First-principles data

* anti-Ruddlesden–Popper Ca4As2O in I4/mmm: PBEsol compression modulus 61 GPa
* Al2GaSb3 in I-4m2: HSE06@PBE calculated minimum direct band gap 1.328 eV
* F2HK in I4/mcm, uniaxially strained by +0.75% along [100]: LDA softest optical mode frequency at q = 0 (negative if unstable) 102.0 cm⁻¹, relative permittivity εr (electronic contribution, averaged over directions) 2.025, long-wavelength index of refraction (isotropic average) 1.423; vs expt.: unstrained F2HK (I4/mcm): refractive index 1.342 (single crystal, at 589 nm, along c)
* Ba3MgOP2 in P4/mmm: HSE06@PBE calculated minimum direct band gap 1.273 eV
* AlAs, under biaxial strain of +1.6% in the (110) plane, other dimensions fixed: PBE calculated band gap 1.43 eV; vs expt.: unstrained AlAs (F-43m): band gap 2.16 eV (298 K)
* Hf3O8Si in P2/m, pressure: 12 GPa: PBEsol longest center-to-vertex distance in the O coordination polyhedron 2.062 angstrom, relative volume change -4.747 %
* LiPt7 in Fm-3m, +0.8% uniaxial strain along [110]: GFN1-xTB (tight binding) volume 15.7 Å³ per atom; vs expt.: unstrained LiPt7 (Fm-3m): volume 14.41 Å³/atom (diffraction)
* O4SiSn in P2, biaxially strained by +1.6% in the (010) plane: MACE-MPA-0 (machine-learned potential) volume 15.1 Å³ per atom
* Ti3Ta3Al2C4 in P3m1, +1% biaxial strain in the (10-10) plane: PBE unit-cell edge length c 18.97 angstrom, volumetric mass density 8.269 g/cm3, average nearest-neighbor distance 2.271 angstrom, shortest C nearest-neighbour distance 2.083 angstrom, longest center-to-vertex distance in the C coordination polyhedron 2.233 angstrom, out-of-plane strain normal to (10-10) -0.538 %
* GeBi2Sb2S7 in P3m1: rev-vdW-DF2 volumetric mass density 5.461 g/cm3, average nearest-neighbor distance 2.731 angstrom, cell parameter a 3.948 angstrom, unit-cell edge length c 21.59 angstrom, average distance from the S site to its first coordination shell 2.807 angstrom
* AlCo in P2_13: PET-OMat-S (machine-learned potential) (remark: without LO-TO splitting) highest-frequency Γ mode without LO–TO splitting 399 cm⁻¹
* AlMoTiW in F-43m: SevenNet-l3i5 (machine-learned potential) compression modulus 188 GPa
* Hf3N4Ti in R-3m, biaxially strained by +1.6% in the (10-10) plane: PBEsol volume 11.2 Å³ per atom
* As2O3, sheet: SevenNet-0+D3(BJ) (machine-learned potential) softest optical mode frequency at q = 0 (negative if unstable) 51.47 cm⁻¹
* HoB2 in P6/mmm: PBE net spin moment 1.26 μ_B/atom; vs expt.: saturation moment per atom 3.003 μB (single crystal, 2 K, SQUID magnetization at 5 T along the easy axis)
* CdS2Zn in P3m1, under biaxial strain of +3% in the (0001) plane, other dimensions fixed: HSE06 calculated minimum direct band gap 2.446 eV